Calculated properties

tetragonal MgCdTe2 in P-4m2, copper interstitial (Cu_{i}) by r²SCAN+rVV10 (remark: may include the filling of a band) → binding energy of one added Cu atom -2.26 eV
Er2CoGa3 in P63/mmc, (11-21) surface by r²SCAN → work function 3.65 eV
orthorhombic V2B3 in Cmcm, Y at infinite dilution by r²SCAN → heat of solution of Y 1.48 eV, heat of solution of Y at saturation 3.19 eV, change of volume by one atom of Y 11.6 Å³
Sr2Zn3O5 in Immm, (010) surface by r²SCAN → ionization potential 4.40 eV
orthorhombic TeF4 in P212121, antimony incorporated on the tellurium sublattice (Sb_{Te}) by the study of a defect (r²SCAN+rVV10, along one configuration coordinate) → defect's Huang-Rhys factor 39.1, room-temperature width of the acceptor's emission band 0.86 eV
NbV2C2 in R-3m by r²SCAN → formation energy -0.57 eV per atom
tetragonal Ni5Zn2Si (114) in I4/mmm by the study of adsorption in HSE06+D4 (starting from r²SCAN's structures) → adsorption energy of H by HSE06+D4 -0.97 eV, adsorption energy of S by HSE06+D4 -2.17 eV, adsorption energy of H less that of S by HSE06+D4 1.20 eV
monoclinic LiGeTaO5 (110) in C2/c by r²SCAN → surface energy 1.24 J/m²
Hf2ZrAs in Cmcm, (023) surface by r²SCAN → work function 4.02 eV
monoclinic Ca(SCN)2 in C2/c by a hybrid's calculation of manganese's light (HSE06 ΔSCF on r²SCAN+U's structure, scaled to measurement) → energy of Mn²⁺'s emission 1.73 eV
monoclinic Cu4ZnGe2S7 in Cc by r²SCAN → density 4.44 g/cm³, energy above competing phases 10 meV/atom, cohesive energy 3.74 eV/atom
AgMg2AlTe4 in I-42m, (110) surface by r²SCAN → surface energy 0.36 J/m²
orthorhombic CsBiCdTe3 (010) in Cmcm by band alignment in G0W0 (on r²SCAN's bands) → ionisation energy by G0W0 3.80 eV, electron affinity by G0W0 at the most stable face 2.28 eV
orthorhombic Sc24Ti8N33 in Fmm2, spin polarisation off by r²SCAN → formation energy -2.02 eV per atom
monoclinic Bi4MgO9 in P2/c by derived from HSE06, and from the study of self-trapping (r²SCAN, with the carrier's self-interaction removed), with any spin-orbit correction → calculated band gap, with any spin-orbit shift, less the depth of the self-trapped hole's level 1.64 eV
C40 TaSi2 (20-21) by r²SCAN → surface energy 2.32 J/m²
orthorhombic V2O5 in Cmcm by r²SCAN+U → formation energy -2.25 eV per atom [measured: V2O5 (Pmmn): formation enthalpy = -1551 kJ/mol (powder, 298 K, standard enthalpy quoted from the CRC Handbook)]
cubic In2SiF6 in Fm-3m by PBE0 → calculated least direct gap 5.60 eV, density 3.86 g/cm³, energy above competing phases 8 meV/atom
ZnSnAsP in I212121 by r²SCAN+rVV10 → bulk modulus 70 GPa
ScSnO in P4/nmm by r²SCAN → density 5.48 g/cm³, energy above competing phases 165 meV/atom, cohesive energy 5.51 eV/atom, states at Fermi level 0.18 per eV per atom
monoclinic SbAs3Te6 in P21/m by HSE → calculated band gap 0.67 eV
monoclinic LuMoO4 in C2/c by r²SCAN → volume 11.7 Å³ per atom
cubic Pb2Lu2O7 in Fd-3m, oxygen monovacancy (V_{O}) by the study of a defect (r²SCAN, against HSE06's band edges) → defect's formation energy in mid-gap, under the growth that favours it 0.42 eV
stannite Cu2HgSnSe4, nitrogen interstitial (N_{i}) by the study of a defect (r²SCAN, against HSE06's band edges) → defect's formation energy in mid-gap, under the growth that favours it 3.82 eV, interstitial's formation energy in mid-gap, from its element 2.79 eV